Simulation summary

Compound, Space group, System, Method, Remark, Result, lab value
HfSe2, P2_1/c, +2% isotropic strain within the (100) plane, PET-OMAD-S (machine-learned potential), -, "strain energy 7.215 meV per atom; average in-plane normal stress (+ tensile, − compressive) 2.532 GPa", -
Sn2SO5, C2/m, -, r2SCAN, doubtful: the result may have an error that comes from the set-up or the analysis, average Sn-site bond length (first coordination sphere) 2.392 Å, -
hexagonal-diamond Ge, -, -2.25% [11-20] uniaxial strain, GFN1-xTB (tight binding), -, wavenumber of the lowest-lying optical phonon at the Brillouin zone centre (negative if imaginary) 47.56 cm^-1, -
rock salt GeC, Fm-3m, +1.5% isotropic strain within the (001) plane, r2SCAN, -, density 6.725 g cm⁻³; average nearest-neighbour interatomic distance 2.146 Å; shortest C nearest-neighbour distance 2.146 Å; longest C–neighbour distance in the first coordination sphere 2.207 Å; strain perpendicular to the (001) plane -1.299 %, -
ScAlO3, Cm, -, PBE, doubtful: it includes the strain energy of another functional's geometry, E_f -3.10 eV per atom, -
Ti2Nb3CN4, Immm, +2.4% isotropic strain within the (010) plane, PBEsol, -, longest N–neighbour distance in the first coordination sphere 2.246 Å; strain perpendicular to the (010) plane -1.096 %, -
HgMnS2, P3m1, -, WC, not the ground state, max. atomic spin moment ms 4.131 Bohr magnetons, -
CdVAsO6, P-1, -, PET-MAD-S 1.6 (machine-learned potential), -, wavenumber of the lowest-lying optical phonon at the Brillouin zone centre (negative if imaginary) 78.21 cm^-1, -
Mn2CoFe, P4/mmm, -, TPSS, -, cell volume per atom 11.1 Å^3/atom, -
PbCr3O4F6, Fm-3m, -, r2SCAN, -, max. atomic spin moment ms 2.460 Bohr magnetons, -
Nb3Mn4RuC2, P4/mbm, -, PBE, -, E_f -0.08 eV per atom, -
B3 AlSb, -, at the lattice parameters of GaSb, LDA, -, calculated min. direct gap 1.133 eV, "unstrained AlSb (F-43m): smallest direct gap 2.22 eV (300 K, optical)"
GaAl2BN4, P-6m2, at 4 GPa, r2SCAN+D4, -, calculated min. direct gap 2.326 eV, -
KTl2AsO4, I-42m, -, r2SCAN, -, wavenumber of the lowest-lying optical phonon at the Brillouin zone centre (negative if imaginary) 48.94 cm^-1, -
Li5PO, F-43m, -, PBEsol, -, cell volume per atom 14.3 Å^3/atom, -
B2 CoFe, Pm-3m, -, EAM (force field), -, incompressibility 188 GPa, bulk modulus 188 GPa (300 K)
MgHgO2, Amm2, -, PBE, -, density 7.999 g cm⁻³; average nearest-neighbour interatomic distance 2.165 Å; lattice parameter a 4.346 Å; b-axis lattice constant 4.385 Å; lattice parameter c 16.79 Å; mean Hg-site bond distance (CN = 6) 2.520 Å, -
Ti3AlB, Pm-3m, -1.2% [110] uniaxial strain, SevenNet-0 (machine-learned potential), -, "strain energy 0.643 meV per atom; σ (uniaxial, tension positive) -1.150 GPa", -
Ga2TeSe, P3m1, at a pressure of 2 GPa, PBE+D3(BJ), -, directionally averaged hole effective mass (harmonic mean) 0.103 m_e, -
CdHgBeTe3, P3m1, -1.5% [1-100] uniaxial strain, RPBE, -, average electron effective mass 0.07 m_e, -
PbTiO2Te, I4mm, at a pressure of 10 GPa, PBE, -, cell volume per atom 16.5 Å^3/atom, -
Cu2CoSnSe4, Fmm2, at a pressure of 3 GPa, PBEsol, -, calculated electronic band gap 0.00 eV, -
Nb2Zr2N3, I4/mmm, +1.2% [110] uniaxial strain, LDA, -, DOS near EF (about ±0.2 eV) 0.478 states/eV per atom, -
LiCu6Cd, P4/mmm, -, PBEsol, -, density 8.443 g cm⁻³; lattice parameter a 3.685 Å; mean Cu-site bond distance (CN = 12) 2.592 Å, -